Calculated properties

| Compound | Symmetry | Case | Functional | Result | experiment |
|---|---|---|---|---|---|
| KTaOCl₄ | C2/m, no. 12 | - | r2SCAN meta-GGA | ΔHf -2.13 eV atom⁻¹ | - |
| CsLiHf₂S₅ | Cmcm, no. 63 | - | r2SCAN+rVV10 | magnetization M 0.00 Bohr magnetons per atom | - |
| La₃NpO₈ | C2/c, no. 15 | - | r2SCAN meta-GGA | ΔHf -3.42 eV atom⁻¹ | - |
| ScTi2Be2P2 | R-3m | - | a learned potential, which relaxed it where DFT didn't | equilibrium volume predicted by a machine-learned interatomic potential 14.15 Å3/atom; MLIP formation energy of the MLIP-relaxed structure -0.884 eV atom⁻¹; ML-predicted energy above hull at the ML-relaxed geometry 99 meV atom⁻¹ | - |
| K₂PbSnO₃ | P2₁, no. 4 | - | GGA-PBEsol | magnetization M 0.00 Bohr magnetons per atom | - |
| YOs4P12 | Im-3 | - | a learned potential, at 300 K with vibrations, on a structure that the potential relaxed and DFT didn't | volume at 300 K from a machine-learned potential including vibrational effects 15.43 Å3/atom | - |
| Rb₂NaSbCl₆ | Fm3̄m, no. 225 | - | r2SCAN+rVV10, calibrated | IS (121Sb) -11.07 mm/s | - |
| LuRhC₂ | Amm2, no. 38 | - | r2SCAN meta-GGA | ΔHf -0.38 eV atom⁻¹ | - |
| Cs₂PdCl₄F | I4/mmm, no. 139 | - | r2SCAN meta-GGA | position of the strongest Raman peak 442 cm^-1; Raman scattering efficiency of the strongest peak above 50 cm⁻¹ 54455.6 10⁻⁹ per cm and steradian; differential Raman cross-section per unit volume summed over all non-LO lines above 50 cm⁻¹ 57255.9 10⁻⁹ per cm and steradian; integrated intensity of the dominant Raman line normalised to the sum over all lines above 50 cm⁻¹ (LO lines excluded) 95 %; highest zone-centre vibrational wavenumber excluding the longitudinal-optical (LO) shift 533 cm^-1 | - |
| PbI₂ | Pca2₁, no. 29 | - | r2SCAN+rVV10 | volume per atom 40.2 Å3/atom | PbI2 (R-3m): volume = 41.84 Å³/atom (diffraction) |
| Rh2HgTe | P-6m2 | - | r2SCAN+rVV10 | crystal density 11.56 g cm⁻³; ΔE vs. competing phases 108 meV atom⁻¹; cohesion energy 3.84 eV atom⁻¹; total density of states (TDOS) at EF 0.55 per eV per atom | - |
| CrSeCl | Pmmn, no. 59 | - | r2SCAN+rVV10 | electron DOS mass 2.19 m_e; electron effective mass in the lightest direction 0.21 m_e; effective electron mass mn* in the direction of largest mass 11.52 m_e; energy separation to the next conduction band at the CBM 0.20 eV; hole density-of-states effective mass 0.88 m_e; minimum eigenvalue of the hole effective-mass tensor 0.26 m_e | - |
| Y₃O₄Br | R3̄m, no. 166 | - | r2SCAN meta-GGA | ΔHf -3.56 eV atom⁻¹ | - |
| Ta₄PTe₄ | P4/mcc, no. 124 | - | GGA-PBEsol | volume per atom 28.9 Å3/atom | - |
| CuCNO | Cmcm | - | r2SCAN+rVV10 | magnetization M 0.00 Bohr magnetons per atom | - |
| Hf₂SeBr₅ | Amm2, no. 38 | - | r2SCAN+rVV10 | volume per atom 30.3 Å3/atom | - |
| KSbS₂ | C2/c, no. 15 | - | r2SCAN, averaged at 300 K | mean hole effective mass mh* 1.125 m_e | - |
| SrNiSb | P6̄m2, no. 187 | - | r2SCAN+rVV10 | volume per atom 24.9 Å3/atom | - |
| HfTaOs₂ | Fm3̄m, no. 225 | - | r2SCAN meta-GGA | theoretical Eg 0.00 eV | - |
| Zr₃Ru₃As₂P | P6̄2m, no. 189 | - | r2SCAN meta-GGA | magnetization M 0.00 Bohr magnetons per atom | - |
| KAg2P4 | I4/mmm | element: K | a learned potential, harmonic, on a structure that the potential relaxed and DFT didn't | frequency of the softest zone-centre optic mode with a machine-learning interatomic potential (negative when imaginary) 58 cm^-1; highest zone-centre mode wavenumber from an ML force field neglecting LO/TO splitting 506 cm^-1; phonon ω_min over cell-doubling q (ML potential, < 0 if imaginary) 46 cm^-1; wavenumber of the largest imaginary mode from a machine-learned force field (written as negative, 0 if absent) 0 cm^-1; maximum phonon frequency (machine-learning potential) 506 cm^-1; MLIP-predicted mean phonon wavenumber 202 cm^-1 | - |
| SrZnAl | Pnma, no. 62 | - | r2SCAN meta-GGA | crystal density 4.12 g cm⁻³; ΔE vs. competing phases 20 meV atom⁻¹; cohesion energy 2.55 eV atom⁻¹; total density of states (TDOS) at EF 0.62 per eV per atom | - |
| Rb₂CdGeO₄ | I4̄, no. 82 | wavelength: 1064 | at 1064 nm, r2SCAN carried to HSE06's gap by Miller's rule | d_eff (1064 nm, best phase-matching direction) 1.97 pm/V; d_eff²/n³ for phase-matched SHG at 1064 nm 0.76 pm²/V²; powder d_eff (λ = 1064 nm) 1.78 pm/V; largest second-harmonic d coefficient for all-parallel polarisations at a fundamental wavelength of 1064 nm 2.44 pm/V | - |
| Tl2SeCl6 | Fm-3m | temperature: 600, doping: 21 | a constant relaxation time in r2SCAN with spin-orbit coupling | CRTA Seebeck coefficient α at an n-type doping level of 10²¹ cm⁻³ and 600 K -79 μV/K; p-type Seebeck coefficient S (CRTA, p = 10²¹ cm⁻³, T = 600 K) 200 μV/K | - |
| Sn₂Sb₂Po₅ | P3̄m1, no. 164 | - | optB86b-vdW | volume per atom 34.5 Å3/atom | - |
| Li₂BeZnSb₂ | P4̄m2, no. 115 | - | HSE06 hybrid DFT | theoretical Eg 1.13 eV | - |
| Ge2SiH | P-1 | - | HSE06 hybrid DFT | theoretical Eg 1.16 eV | - |
| α-Ga₂O₃ | - | - | r2SCAN+rVV10 | volume per atom 9.6 Å3/atom | Ga2O3 (C2/m): volume = 10.44 Å³/atom (273 K, diffraction) |
| zincblende CdS | F4̄3m, no. 216 | - | r2SCAN meta-GGA | magnetization M 0.00 Bohr magnetons per atom | - |
| Ge6HBr5 | P3m1 | - | r2SCAN meta-GGA | average electron effective mass 0.17 m_e | - |
| ordered Na₀.₅Li₂.₅Sn | R3̄m, no. 166 | - | r2SCAN meta-GGA | plasma energy (minimum over polarisation directions) 5.00 eV; solar absorptance αs (flat surface) 39 %; localised surface plasmon Q factor (−ε1/ε2) for 633 nm light 0.93; reflectance (633 nm) 44 %; reflectance contrast between polarisations at 633 nm 1 points; principal plasma energy ratio ħω_p,mid/ħω_p,max 1 | - |
| CaPtSi | P2₁/c, no. 14 | - | r2SCAN meta-GGA | volume per atom 19.9 Å3/atom | - |